Ag2HgSnSTe3 [#8], (010) plane strained biaxially by +1.6%; GW (G0W0@r2SCAN); theoretical min. direct gap: 0.314 eV
indium orthoniobate [#15], fixed BiNbO4 cell; AM05; theoretical min. direct gap: 2.358 eV
CsHgN3O6 [#146], (0001)-plane biaxial strain: -4.5%, cell clamped out of plane; rSCAN; theoretical min. direct gap: 2.448 eV
KInMo2O8 [#164], fixed RbInMo2O8 cell; RS-DDH; theoretical min. direct gap: 7.338 eV
caesium iodate [#160], (0001) plane strained biaxially by -2.4%; HSE06@PBE; theoretical min. direct gap: 3.921 eV [experiment: unstrained CsIO3 (R3m): band gap = 4.2 eV (powder)]
PbB2ZrO6 [R-3]; LDA (remark: doubtful: the result may owe much to the strain of another method's geometry); theoretical min. direct gap: 3.994 eV
SnTeS4 [#2], (100) plane strained biaxially by +1%; evGW@r2SCAN; theoretical min. direct gap: 1.769 eV
HP1-silicon(IV) sulfide, -3.6% uniaxial deformation along [001], cell otherwise fixed; PBEsol0; theoretical min. direct gap: 4.978 eV
GeTiO3 [#99]; PBEsol; theoretical min. direct gap: 2.587 eV
CdPb4S5 [#139], +1% strain applied along the [100] axis; HSE06; theoretical min. direct gap: 1.334 eV; total energy per atom referenced to zero strain: 0.447 meV atom⁻¹; uniaxial stress σ (positive in tension): 0.619 GPa
C18H22Al2O4Se2 [#2], at a pressure of 2 GPa; HSE06+D3; theoretical min. direct gap: 4.673 eV
C7H8O2Te [#2], at a pressure of 4 GPa; r2SCAN+D3(BJ); theoretical min. direct gap: 1.719 eV